First-principles data

Calculations on trigonal ReSSe (P-3m1, no. 164) (at the lattice parameters of WSSe) with r²SCAN+rVV10 yield a calculated E_g of 0.00 eV. Experiment gives unstrained ReSSe (alloy, P-1) an optical gap of 1.39 eV (exciton peak in optical absorption).
With PET-OMat-S (machine-learned potential), we obtain for monoclinic Sn2SiC3 (Cm, no. 8) a lowest Γ-point phonon frequency excluding acoustic modes (imaginary reported as negative) of -45.28 cm-1.
Calculations on orthorhombic MgAl3 (Cmmm, no. 65) ((001)-plane biaxial strain: -1.5%) with r2SCAN (remark: doubtful) yield a total energy per atom referenced to zero strain of 3.876 meV per atom.
With SevenNet-0 (machine-learned potential), we obtain for tetragonal TiCuAl2 (P4/mmm, no. 123) a single-crystal elastic constant C44 of 49.84 GPa, a Poisson's ratio (Hill) of 0.353, an isotropic aggregate V_P of 6.126 km/s, a speed of sound (shear waves, polycrystal) of 2.921 km/s and a Debye temperature from elastic constants of 397.8 K.